Experiment gives Sr2TiO4 (I4/mmm) a band gap of 3.33 eV (Ruddlesden-Popper n=1 layered perovskite, tetragonal, powder, UV-Vis diffuse reflectance). According to DD-r²SCANH with spin-orbit coupling, Ruddlesden-Popper Sr2TiO4 (I4/mmm) has a computed electronic band gap of 4.31 eV.
At the hybrid DFT (HSE06) level, Mg2HgS3 (Cmc21) shows a computed electronic band gap of 3.02 eV.
At the hybrid DFT (HSE06) level, rhombohedral Ca$_{3}$LaP$_{3}$ (R3c) shows a computed electronic band gap of 1.27 eV.
At the hybrid DFT (HSE06) level, rhombohedral CdAlAsTe (R3m) shows a computed electronic band gap of 1.13 eV.
At the hybrid DFT (HSE06) level, orthorhombic perovskite SrUO$_{3}$ shows a computed electronic band gap of 2.45 eV.
According to SCAN, monoclinic InIr$_{2}$O$_{6}$ (P2$_{1}$/m) has a computed electronic band gap of 0.18 eV.
Measurements on Al0.5In0.5N (alloy, wurtzite, P63mc) find an optical gap of 2.56 eV (film, sputtered on sapphire, degenerate n-type 10^20-10^21 cm-3, Burstein-Moss shifted). According to DD-r²SCANH with spin-orbit coupling, InAlN2 (Pna21) has a computed electronic band gap of 3.27 eV.
At the hybrid DFT (HSE06) level, TlMgF3 (Pm-3m) shows a computed electronic band gap of 5.28 eV.